* W2Se3S, sheet, +2% biaxial strain in its plane: HSE06@PBE E_vac − E_CBM 3.6 eV
* monoclinic Sn2Ge2STe3 (Cm), biaxially strained by -1% in the (010) plane: PBEsol0 computed minimum vertical band gap 1.325 eV
* cubic CaZrO3: rSCAN cell volume per atom 14 Å³/atom [measured: volume = 12.99 Å³/atom (diffraction)]
* monoclinic CoAu2CuSn4 (P2/m), uniaxial [001] strain of -0.75%: SevenNet-l3i5 (machine-learned potential) cell volume per atom 21 Å³/atom
* tetragonal LaCuOSe (P4/nmm), biaxially strained by +2% in the (001) plane: PBEsol static dielectric constant 23
* Ga2AlPAs2 (C2): WC directional harmonic mean hole mass ⟨1/mh*⟩⁻¹ 0.176 m₀
* Li3EuPt3Ni5 (R3m): PBE+U highest spin moment of any atom 6.690 μB
* orthorhombic Ta3CN2 (Amm2), uniaxial [010] strain of +0.75%: rev-vdW-DF2 density of states within about 0.4 eV of the Fermi energy 0.231 states/eV per atom
* Sb2Te3, sheet: optB88-vdW average in-plane Young's modulus Y2D 57.76 N/m
* monoclinic ZrWMo2N4 (P2/m), biaxially strained by +2% in the (010) plane: PBE density of states within about 0.2 eV of the Fermi energy 0.476 states/eV per atom, E_strain 17.11 meV atom⁻¹, average in-plane stress (σxx + σyy)/2 (tensile > 0) 12.25 GPa
* ZrTiS2Se2 (P3m1): SevenNet-0+D3(BJ) (machine-learned potential) bulk modulus B 46 GPa
* orthorhombic YScInN3 (Pmmm): PBE CBM effective mass 0.34 m₀
* hexagonal NaCuHg (P-6m2): SevenNet-0 (machine-learned potential) lowest optical phonon frequency at Γ (imaginary shown as negative) 43.36 cm⁻¹
* rock-salt LaP, biaxially strained by -2.4% in the (001) plane: RPBE cell volume per atom 27 Å³/atom [measured: unstrained LaP (Fm-3m): volume = 27.18 Å³/atom (diffraction)]
* 1T-NbTe2 (P-3m1): PBE+D3(BJ) formation enthalpy -0.4 eV/atom
* SnSi5N8 (R-3m): PET-OMat-S (machine-learned potential) cell volume per atom 9 Å³/atom
* trigonal Rb2Cr2Ni2O7 (P-31m): r²SCAN highest spin moment of any atom 1.840 μB
* Fe3Ge2 (P-6m2): r²SCAN magnetic moment 1.4 μ_B/atom [measured: Fe1.5Ge (alloy, Ni2In type, P63/mmc): saturation moment per atom = 0.84 μB]
* tetragonal Sr3CoFe2O6 (P4/mmm): PET-OMat-S (machine-learned potential) lowest optical phonon frequency at Γ (imaginary shown as negative) 60.32 cm⁻¹
* tetragonal InSn2NbO6 (P4/mmm): PBEsol ρ 6.625 g/cm³, ⟨dNN⟩ 2.142 angstrom, lattice parameter a 4.068 angstrom, c lattice constant 8.196 angstrom, ⟨d⟩ from the Sn site to its 12 NNs 2.895 angstrom
* TiN: PBEsol cell volume per atom 9 Å³/atom [measured: volume = 9.51 Å³/atom (diffraction)]
* trigonal Cu2ThN2 (P-3), 6 GPa: HSE06+D4 computed minimum vertical band gap 1.983 eV
* orthorhombic Ba2Fe4S3Se3 (Amm2), strained +3% in shear between [010] and [001]: r²SCAN (remark: doubtful) density of states within about 0.4 eV of the Fermi energy 0.536 states/eV per atom
* Mn3SnN (P-4m2): optB88-vdW formation enthalpy -0.3 eV/atom